Simulation summary

L12 Fe₃Ge, (001) in-plane biaxial strain of +2%
functional: r2SCAN
cell volume per atom: 12.4 Å3/atom
lab value: unstrained Fe3Ge (P63/mmc): volume 12.21 Å³/atom (diffraction)

InGa₂BSb₄ (#115)
functional: MACE-MPA-0 (machine-learned potential)
lowest zone-center optical phonon frequency (negative if imaginary): 39.45 cm^-1

MnCr6Ga6 (Immm)
functional: r2SCAN
maximum spin magnetic moment on a single atom: 3.935 μ_B

AuRhSe₂ (#194), applied [0001]–[11-20] shear of +4.5%
functional: PBEsol
remark: doubtful: the gap is so narrow that the bands may be crossed or inverted
computed energy band gap: 0.03 eV